Computed values

crystal	symmetry	system	theory	remark	result	experiment
CsCuBr3	C2221	neutral Cs vacancy (18-fold site), 40-atom cell	r2SCAN+D3(BJ)	doubtful: a missing or small moment may come from starting with too little spin, or none	calculated largest gap near E_F 0.341 eV; calculated energy separation between the highest filled and lowest empty states 0.000 eV	undoped CsCuBr3 (orthorhombic, face-sharing octahedral dimers, C2221): band gap 1.8 eV (powder, 300 K, diffuse reflectance UV-Vis)
Zn3Al2Si3N8	Pm	-	r2SCAN	-	N(E) within ~0.4 eV of E_F 0.104 states/eV per atom	-
Al2In4P3SbAs2	No. 146	-	r2SCAN	-	effective mass of electrons 0.12 mₑ	-
AlGa2As3	No. 20	point defect Zn_{Ga} (site 1 of 2), 1-in-8 replacement	r2SCAN+SOC	-	substitution energy E_sub 0.9 eV	-
(10-10)-oriented Ir2LaMgGe2 surface	No. 164	15.0 Å thick layer	r2SCAN	-	N(E) within ~0.2 eV of E_F 0.490 states/eV per atom	-
SnSrBaGe	No. 5	-	PBEsol	-	calculated E_gap 0.0 eV	-
Fe8Pt4NiPd	Amm2	-	PBEsol	-	heat of formation 0.0 eV/atom	-
PuNa5O6	No. 12	-	r2SCAN	-	maximum atom-resolved spin moment 1.451 μ_B	-